Simulation summary

When Sr3AlN3 in P63/m is calculated with PBE, the ρ_calc is 4.036 g/cm³, the average nearest-neighbor distance ⟨dNN⟩ is 2.154 Å, the cell length a is 7.650 Å, the lattice constant c is 5.388 Å and the mean Al–neighbor distance (3 nearest neighbors) is 1.862 Å.
We ran LDA on a (110)-oriented Cs2MoTlF6 surface in #225 (10.1 Å film) and found that its net magnetic moment μ is 0.30 Bohr magnetons per atom.
When BiSbSTe2 in #8 is calculated with r2SCAN, the hole effective mass (harmonic mean over directions) is 0.478 m_e.
When a (001)-oriented FeCo2 surface in #63 (8.1 Å film) is calculated with vdW-DF-cx (remark: doubtful: it includes the strain energy of another functional's geometry), the E_surf is 2.81 J/m².
We ran MACE-MPA-0 (machine-learned potential) on Hf in #191 and found that its volume per atom is 22.3 A^3/atom. When Hf (P63/mmc) is measured, the volume is 22.38 Å³/atom (diffraction).
We ran PBE+D3 on Ge2AsP in #8 and found that its hole effective mass (harmonic mean over directions) is 0.308 m_e.
We ran LDA on a (010)-oriented FeNiB2 surface in #31 (10.4 Å film) (remark: doubtful: it includes the strain energy of another functional's geometry) and found that its E_surf is 3.03 J/m².
We ran PBEsol on TiTaC in Imma and found that its electronic DOS in a window of about ±0.4 eV centered on the Fermi energy is 0.625 states/eV per atom.
When a (110) film of CoFe (about 10 Å thick) is calculated with PBEsol, the electronic DOS in a window of about ±0.2 eV centered on the Fermi energy is 0.648 states/eV per atom, the DOS spin polarization near EF is -52.69 % and the maximum local spin moment is 2.824 μ_B.
We ran PBEsol on a (100)-oriented Li2Ag5 surface in #12 (4.9 Å film) and found that its E_surf is 1.14 J/m².
We ran PBEsol on BaAg2As2 in #139 and found that its cell length a is 4.487 Å, its lattice constant c is 11.25 Å, its ρ_calc is 7.374 g/cm³, its average nearest-neighbor distance ⟨dNN⟩ is 2.821 Å and its separation of the closest pair of atoms is 2.638 Å. Experimentally, it has a = 4.603, c = 10.867 Å (295 K, diffraction).
When Au2BiSn in P-6m2 is calculated with PBE, the electronic DOS in a window of about ±0.4 eV centered on the Fermi energy is 0.429 states/eV per atom.
We ran PBE0@PBE on the (100) surface of AgLiS in Cmcm (4.5 Å film) and found that its calculated VBM–CBM gap is 4.13 eV.
We ran PBEsol on the (010) surface of Ga3As2Sb in Cc (3.6 Å film) and found that its E_surf is 0.47 J/m².
When a (110)-oriented zinc-blende CdSe surface in #216 (8.8 Å film) is calculated with revPBE (remark: doubtful: it includes the strain energy of another functional's geometry), the E_surf is 0.19 J/m².
When the Sn_{Ti} defect in TiMoS2Te2 in #156 (1 in 4) is calculated with PBE+D3(BJ), the cell length a is 3.403 Å, the lattice constant c is 13.03 Å, the mean dopant–neighbour distance over the 3 closest atoms is 2.533 Å and the atomic volume change ΔΩ/Ω0 is 2.654 %.